Calculated properties

## Na2NiBr5 (space group I4mm)
MS1 results
net magnetic moment: 0.1 μB per atom

## LuGaAl2O6 (space group R3m)
r2SCAN results
formation energy: -3.0 eV per atom

## B2Al4AsSb5 (space group P3m1)
Hartree-Fock results
calculated smallest direct gap: 5.618 eV

## L12 Co3Pt
r2SCAN results
density: 12.66 g/cm³
mean distance to the nearest neighbour: 2.583 Å
lattice constant a: 3.653 Å
mean distance from the Co site to its 12 nearest neighbours: 2.583 Å
experimental value: a = 3.664 Å

## Ag2BaGeCl6 (space group R3)
PBEsol results
bulk modulus: 29 GPa

## Y2AgC (space group R-3m)
AM05 results
volume: 20 Å³ per atom

## M'-type YTaO4, -1.5% biaxial strain parallel to (010), zero out-of-plane strain
DD-PBE0 results
calculated smallest direct gap: 6.680 eV
experimental value: unstrained YTaO4 (C2/c): band gap 5.0 eV (transmittance)

## Hg3MgZn3Se7 (space group P1)
HSE06 results
formation energy: -0.7 eV per atom

## Fe2BiSbO8 (space group Immm), +1.6% uniaxial strain parallel to [100]
r2SCAN results
net magnetic moment: 0.0 μB per atom

## m-HfO2, +1% uniaxial strain parallel to [001]
GW (G₀W₀@HSE06) results
calculated smallest direct gap: 6.274 eV
experimental value: unstrained HfO2 (monoclinic, P21/c): smallest direct gap 5.61 eV (powder, 300 K, diffuse reflectance)

## Pt2CuIn (space group P4/mmm)
WC results
density of states within about 0.2 eV of the Fermi level: 0.258 states/eV per atom
mean Fermi velocity: 6.027 10⁵ m/s

## Rh2AlSi2 (space group P-3m1)
r2SCAN results
remark: without LO-TO splitting
highest zone-center phonon frequency: 380 cm⁻¹